crystal	space group	case	observed	method	remark	result
AgZn2Sr	P4/mmm	-	-	PBEsol	-	ρ 6.532 g cm⁻³; mean nearest-neighbour (NN) spacing 2.827 Å; lattice constant a 3.436 Å; c 7.024 Å; average distance from the Zn site to its 13 nearest neighbors 3.118 Å
SnPbGe2	P-4m2	-	-	PBE	-	ρ 6.171 g cm⁻³; mean nearest-neighbour (NN) spacing 2.726 Å; lattice constant a 4.474 Å; c 6.333 Å; average distance from the Pb site to its 4 nearest neighbors 2.771 Å
ordered ZnS0.5Se0.5	Cm	-	-	PBEsol	-	lattice constant a 14.41 Å; b-axis lattice constant 3.883 Å; c 9.268 Å; ρ 4.827 g cm⁻³; mean nearest-neighbour (NN) spacing 2.353 Å; lattice angle β of the conventional cell 105.7 deg
cadmium fluoride (CdF2)	-	atomically thin sheet, +3% equibiaxial in-plane strain	-	r2SCAN	-	E_vac − E_VBM 8.9 eV
gallium phosphide (GaP)	-	-	shear modulus 55.3 GPa (isotropic average of measured elastic constants), Young's modulus 140 GPa, C11 141.2 GPa (single crystal, 300 K), C12 62 GPa (zincblende, 300 K), C44 70.47 GPa (zincblende, single crystal, 300 K, n-type, 1-8e16 cm-3), Poisson's ratio 0.31 (single crystal)	GFN1-xTB (tight binding)	-	VRH shear modulus G 39.15 GPa; E_Hill 98.70 GPa; elastic constant C11 105.3 GPa; elastic constant C12 50.38 GPa; elastic constant C44 49.65 GPa; VRH Poisson's ratio 0.261
gallium antimonide (GaSb)	P4/nmm	-	GaSb (F-43m): formation enthalpy -41.8 kJ/mol (298 K)	LDA	-	ΔH_f 0.2 eV/atom
ordered Hf0.5Ti0.5N	P4/mmm	(001)-plane biaxial strain: +1%	-	PBEsol	-	lattice constant a 3.127 Å; c 4.341 Å; ρ 9.952 g cm⁻³; mean nearest-neighbour (NN) spacing 2.171 Å; d_min(Hf–first shell) 2.171 Å; longest center-to-vertex distance in the Hf coordination polyhedron 2.211 Å
TaPb2ScO6	Amm2	-	-	PBEsol	-	mean atomic volume 14 Å³/atom
cubic cesium hexafluoroaluminate	-	+0.5% [110] uniaxial strain	-	r2SCAN	-	energy difference ΔE with respect to the unstrained lattice 0.065 meV per atom; uniaxial normal stress (compression negative) 0.117 GPa
ordered WS1.75Se0.25	Pm	(001)-plane biaxial strain: -0.8%	-	PBE+D3(BJ)	-	energy difference ΔE with respect to the unstrained lattice 2.219 meV per atom; half-trace of the in-plane stress tensor (compression negative) -2.414 GPa
MoLaSb3	Pbcm	-	-	PBE	-	DOS near E_F (about ±0.4 eV) 0.608 states/eV per atom
YCI	-	atomically thin sheet	-	PBEsol	-	electron work function 4.5 eV
Pb3SnTi2O9	Pmm2	-	-	HSE06	-	calculated bandgap energy 3.2 eV
ordered Mg0.5Zn0.5SiO3	C2/c	-	-	r2SCAN	-	lattice constant a 9.680 Å; b-axis lattice constant 9.072 Å; c 5.281 Å; ρ 3.699 g cm⁻³; mean nearest-neighbour (NN) spacing 1.695 Å; lattice angle β of the conventional cell 110.5 deg
ordered AlTe0.5Se0.5	R3m	-	-	PET-OMat-S+D3(BJ) (machine-learned potential)	-	mean atomic volume 27 Å³/atom
HfTiCN	P4/mmm	-	-	PBE	-	ΔH_f -1.4 eV/atom
Ni3Co3Fe2	Pmmm	+2.4% [100] uniaxial strain	-	PET-OMat-S (machine-learned potential)	-	mean atomic volume 11 Å³/atom
NiCoRu2	P-6m2	using the Ru2PtNi cell parameters	-	LDA	-	DOS near E_F (about ±0.2 eV) 1.232 states/eV per atom; degree of spin polarisation around E_F 10.31 %; max. atomic spin moment m_s 1.018 μ_B
ZrGeO4	Cmmm	-	ZrGeO4 (I41/a): highest zone-centre phonon 802 cm⁻¹ (powder, Raman spectroscopy)	PBE	without LO-TO splitting	highest phonon wavenumber at q = 0 (without LO–TO splitting) 756 cm^-1
In3GaTeSe3	P3m1	at 1 GPa	-	PET-OMat-S+D3(BJ) (machine-learned potential)	without LO-TO splitting	highest phonon wavenumber at q = 0 (without LO–TO splitting) 250 cm^-1
Y2OTe2	P-6m2	+2% uniaxial strain along [0001]	-	HSE06	-	calculated minimum vertical band gap 1.351 eV
Ge2SiC	Pmm2	+2% [010] uniaxial strain	-	WC	without LO-TO splitting	highest phonon wavenumber at q = 0 (without LO–TO splitting) 764 cm^-1
MgCd2ZnS4	Cm	-	-	PET-OMat-S (machine-learned potential)	-	wavenumber of the lowest-lying optical phonon at the Brillouin zone centre (negative if imaginary) 50.39 cm^-1
ReMoS2Se2	P-6m2	-	-	PBE	-	density of states at the Fermi level 0.340 states/eV per atom; degree of spin polarisation around E_F -0.71 %; max. atomic spin moment m_s 0.445 μ_B
InGa2P2As	P3m1	-	-	r2SCAN+D3(BJ)	-	calculated bandgap energy 1.1 eV
Pb3SnO4	I4mm	-	-	LDA	-	calculated bandgap energy 0.9 eV
omega-phase titanium	-	at p = 2 GPa	-	PBEsol	-	wavenumber of the lowest-lying optical phonon at the Brillouin zone centre (negative if imaginary) 138.0 cm^-1
ReCsS4	I4_1/amd	-	-	MACE-MPA-0 (machine-learned potential)	-	ΔH_f -0.6 eV/atom
Sr2HfPbO6	P4/mmm	-	-	vdW-DF-cx	-	electron band mass 0.21 m_e
Zn3SeTe2	P3m1	-	-	PBEsol	-	ΔH_f -0.5 eV/atom
ordered Sn0.25Ge0.75S	C2/m	(001)-plane biaxial strain: -1%	-	PBEsol	-	energy difference ΔE with respect to the unstrained lattice 1.880 meV per atom; half-trace of the in-plane stress tensor (compression negative) -1.373 GPa
manganese arsenide (MnAs)	Pnma	-	MnAs (hexagonal NiAs-type, P63/mmc): saturation moment per atom 1.7 μB (single crystal, 0 K, magnetization)	optB88-vdW	-	magnetic moment 0.9 Bohr magnetons per atom